Computed values

1. tetragonal Co$_{2}$LaAs$_{2}$ (No. 139): r2SCAN meta-GGA net spin moment 0.4 μB per atom [observed: net moment 0.176 μB/atom (with 1.98 Co atoms per formula unit, at 10 K, from the magnetisation in a field, on a polycrystal)]
2. Mn2AsP (P-6m2): r2SCAN meta-GGA density ρ 5.74 g/cm^3, signed distance to the hull of all other phases (positive above) 17 meV atom⁻¹, cohesive energy 3.66 eV per atom, N(E$_{F}$) 0.44 per eV per atom
3. hexagonal Ni$_{4}$ScB (No. 191): r2SCAN meta-GGA mean atomic volume 11 Å3/atom
4. cubic manganous oxide (No. 223): r2SCAN+U in-plane strain for the best match to the Fe(001) substrate without symmetry breaking 1.3 %
5. tetragonal Co$_{4}$MnSiB$_{2}$ (No. 140): r2SCAN meta-GGA net spin moment 0.0 μB per atom
6. tetragonal spinel manganomanganic oxide: r2SCAN+U net spin moment 0.0 μB per atom [observed: saturation moment per atom 0.264 μB (body-centred tetragonal, 0 K)]
7. tetragonal Ni$_{2}$Cu$_{3}$La$_{2}$O$_{8}$ (No. 139): r2SCAN meta-GGA in-plane strain for the best match to the Fe(001) substrate without symmetry breaking 0.4 %, MCIA on the iron (001) substrate for mismatch up to 2% 16 Å², misfit strain ε on Fe(001) (optimal simple match with symmetry preserved) 0.4 %, ε$_{misfit}$ on Fe(001) (best simple lattice match) 0.4 %
8. tetragonal Fe$_{2}$Ba$_{3}$O$_{5}$F$_{2}$ (No. 139): r2SCAN meta-GGA density ρ 5.78 g/cm^3, cohesive energy 5.36 eV per atom
9. tetragonal CaSrF$_{4}$ (No. 141): r2SCAN meta-GGA mean atomic volume 15 Å3/atom
10. tetragonal Fe$_{2}$RaAsP (No. 107): DFT (PBE) maximum on-site magnetic moment 0.69 μB, saturation magnetization 0.00 T, magnitude of the spin polarization at the Fermi level 0.0 %, energy of the lowest non-ferromagnetic order relative to the ferromagnetic state -4 meV per magnetic atom